DFT results

| formula | symmetry | system | expt. | functional | remark | result |
|---|---|---|---|---|---|---|
| SrGe2 | P-3m1 | - | volume 25.11 Å³/atom (diffraction) | LAK | - | atomic volume 26.5 Å³/atom |
| orthorhombic IrSi | - | - | volume 13.99 Å³/atom (diffraction) | PET-OMat (a learned potential that was trained on PBE), at its own relaxed structure and not DFT's | - | atomic volume 14.5 Å³/atom |
| BaS2Sn | P21/c | - | band gap 2.4 eV (monoclinic) | r2SCAN+rVV10 | - | computed electronic band gap 2.02 eV |
| B2 CoZr | - | - | formation enthalpy -71.6 kJ/mol, or -0.371 eV/atom (298 K, direct synthesis calorimetry) | rVV10 | - | formation energy -0.33 eV per atom |
| hcp Zn | P63/mmc | - | bulk modulus 70 GPa (hexagonal) | HSEsol | - | bulk modulus B 77 GPa |
| MnAl2O4 spinel | Fd-3m | - | ordered moment 3.91 μB (cubic, for Mn, 4.2 K) | PBE+D3 | D3 may have made this false | spin magnetic moment of Mn 3.84 μ_B |
| Mn2Al3Si3O11(OH)3 | P21/m | - | volume 9.33 Å³/atom (diffraction) | revPBE | - | atomic volume 9.6 Å³/atom |
| GdH2NO5 | P21 | - | - | RPBE | it relaxed far from the starting structure | formation energy -1.34 eV per atom |
| AsNb2Rb3Se11 | Cc | lattice parameters and atomic positions from r2SCAN+rVV10 | - | r2SCAN with its own U and V | - | computed electronic band gap 1.55 eV |
| spinel Cr2S4Zn | - | - | saturation moment per atom 0.8571 μB (single crystal, in a saturating field, 1.5 K, pulsed-field magnetisation) | r2SCAN+rVV10 | - | magnetization M 0.86 μ_B/atom |
| B1 SSr | - | - | band gap 4.3 eV (face-centred cubic) | r2SCANh | - | computed electronic band gap 3.51 eV |
| β-GaS | P63/mmc | - | a = 3.587, c = 15.504 Å (2H hexagonal (beta), X-ray diffraction) | PBE+D3 | - | unit cell dimension a 3.590 Å; cell parameter along the c axis 15.446 Å |